Q: What does PET-MAD-S 1.6 (machine-learned potential) give for HfMo2N3 (Cm, #8)?
A: The volume is 10.7 Å³ per atom.

Q: What does DFT (PBE) give for Nb4W3Mo (Pm, #6) ((001) in-plane biaxial strain of -4.5%)?
A: The volume is 16.3 Å³ per atom.

Task: estimate the DFT (PBE) result for Cu6AlGa (Pmm2).
Answer: volume 12.7 Å³ per atom

Q: What does PBE+U give for VAl2O4F (P32, #145)?
A: The volume is 12.0 Å³ per atom.

Q: What does r2SCAN meta-GGA give for NaCdP (P63mc, #186)?
A: The volume is 25.3 Å³ per atom.

Task: estimate the DFT (PBE) result for Cr3Fe3Bi2 (P-6m2, #187).
Answer: volume 16.1 Å³ per atom

Task: estimate the PBE+D3(BJ) result for Bi2Te3 (R-3m, #166).
Answer: volume 33.5 Å³ per atom
In experiments on Bi2Te3 (R-3m), the volume is 33.87 Å³/atom (diffraction).

Task: estimate the SevenNet-l3i5 (machine-learned potential) result for TiWN2 (P-6m2, #187) (remark: doubtful: it relaxed to a cell whose proportions differ from the given one's by over 8%).
Answer: volume 9.9 Å³ per atom

Q: What does optB88-vdW give for WReS2Te2 (P-6m2)?
A: The volume is 22.6 Å³ per atom.

Task: estimate the DFT (PBEsol) result for EuAl4 (I4/mmm).
Answer: volume 20.4 Å³ per atom

Q: What does PET-OMat-S (machine-learned potential) give for monoclinic Cr3Te4 ((010) in-plane biaxial strain of -2%)?
A: The volume is 24.2 Å³ per atom.

Task: estimate the rev-vdW-DF2 result for TaPtTe4 (P2/m, #10).
Answer: volume 28.4 Å³ per atom